Computed values

Q: What does DFT-r2SCAN give for CdBe4Te5 [I-4, no. 82]?
A: The cell volume per atom is 25 Å^3/atom.

Q: What does r²SCAN+rVV10 give for Na2SnS3 [C2/m, no. 12]?
A: The crystallographic density Dx is 3.48 g/cm³, the formation energy with respect to competing phases is -58 meV/atom and the E_coh is 3.54 eV per atom.
As measured, Na2SnS3 (α (low-temperature), monoclinic, C2/c) has a density of 3.43 g/cm³ (calculated from X-ray cell).

Task: estimate the DFT-PBEsol result for the (120) face of TaNb11Si11B [Amm2, no. 38].
Answer: surface energy γ 2.0 J/m^2

Q: What does r²SCAN+rVV10 give for NiPdBe [P4/nmm, no. 129] (remark: the magnetic order is undecided)?
A: The net magnetization is 0.1 μB/atom.

Task: estimate the HSE06+D3 result for Sb2Se3 [C2/m].
Answer: cell volume per atom 26 Å^3/atom
Experiment gives Sb2Se3 (Pnma) a volume of 27.09 Å³/atom (diffraction).

Q: What does r²SCAN+rVV10 give for LaInSb [P4/nmm]?
A: The net magnetization is 0.0 μB/atom.

Task: estimate the HSE06 with spin-orbit coupling where it matters, over all directions result for Si(SO4)2 [Pnnm, no. 58].
Answer: conduction-band effective mass 0.47 m₀

Q: What does DFT-r2SCAN give for the (011) face of La4GeS2 [Cmcm, no. 63]?
A: The surface energy γ is 0.8 J/m^2.